Calculated properties

Task: estimate the r²SCAN result for Pb(Si) in Cu₄Nb₅Si₄ (space group I4/m) (1 out of 12).
Answer: lattice parameter a 10.25 Å, lattice constant c 3.625 Å, mean dopant-site bond length (CN = 9) 2.719 Å and per-atom volume change ΔV/V_0 2.348 %

Q: What does GGA-PBEsol give for H(O) in Bi₂O₂Te (space group I4/mmm) (25% H doping)?
A: The lattice parameter a is 3.981 Å, the lattice constant c is 12.48 Å, the mean dopant-site bond length (CN = 4) is 2.381 Å and the per-atom volume change ΔV/V_0 is -0.487 %.

Task: estimate the r²SCAN result for Al₂Cu₃GaSe₆ (space group C2).
Answer: lattice parameter a 7.922 Å, length of lattice vector b 11.06 Å and lattice constant c 12.52 Å

Task: estimate the r²SCAN result for Sc(Zr) (site 3 of 3) in HfIn₆Zr₅ (space group Immm) (1 out of 15).
Answer: lattice parameter a 4.437 Å, length of lattice vector b 8.877 Å, lattice constant c 13.31 Å, mean dopant-site bond length (CN = 12) 3.140 Å and per-atom volume change ΔV/V_0 0.032 %

Task: estimate the r²SCAN result for CoFe₂Ni (space group Cm).
Answer: lattice parameter a 4.332 Å, length of lattice vector b 2.501 Å and lattice constant c 8.480 Å

Q: What does r2SCAN+D3(BJ) give for Sb substituting for Se (4-fold site) in Te3Se4 (space group C2/m) (1 in 20)?
A: The lattice parameter a is 12.82 Å, the length of lattice vector b is 3.898 Å, the lattice constant c is 9.368 Å, the mean dopant-site bond length (CN = 4) is 2.944 Å and the per-atom volume change ΔV/V_0 is 2.592 %.

Task: estimate the r²SCAN result for Al₃As₂P (space group P6₃mc).
Answer: lattice parameter a 3.959 Å and lattice constant c 19.53 Å

Q: What does r²SCAN give for Cd(Mg) in CaMg₄Sn₃ (space group P4/mmm) (12.5% Cd doping)?
A: The lattice parameter a is 4.728 Å, the lattice constant c is 9.509 Å, the mean dopant-site bond length (CN = 4) is 2.942 Å and the per-atom volume change ΔV/V_0 is 0.081 %.

Experiment gives InS (orthorhombic, Pnnm) a density of 5.2 g/cm³ (298 K).
Q: What does r2SCAN+D3(BJ) give for InS (space group P1̄)?
A: The lattice parameter a is 3.952 Å, the length of lattice vector b is 4.431 Å, the lattice constant c is 6.104 Å, the density ρ is 5.155 g/cm^3, the average nearest-neighbor distance is 2.547 Å and the mean nearest-neighbour (NN) distance of sulfur for a coordination number of 3 is 2.565 Å.

Experiment gives GaN (F-43m) a = 4.502 Å (zincblende, grown from Na-Ga melt).
Task: estimate the GGA-PBEsol result for cubic GaN.
Answer: lattice parameter a 4.498 Å

Q: What does GGA-PBEsol give for Sr(Ba) in Ba₂SiSnZn₂ (space group P6̄m2) (1 out of 8)?
A: The lattice parameter a is 4.465 Å, the lattice constant c is 9.699 Å, the mean dopant-site bond length (CN = 12) is 3.511 Å and the per-atom volume change ΔV/V_0 is -1.242 %.

Experimentally, NNb (P-6m2) has a = 2.94, c = 2.79 Å (diffraction).
Q: What does r²SCAN give for WC-type NNb?
A: The lattice parameter a is 2.953 Å and the lattice constant c is 2.877 Å.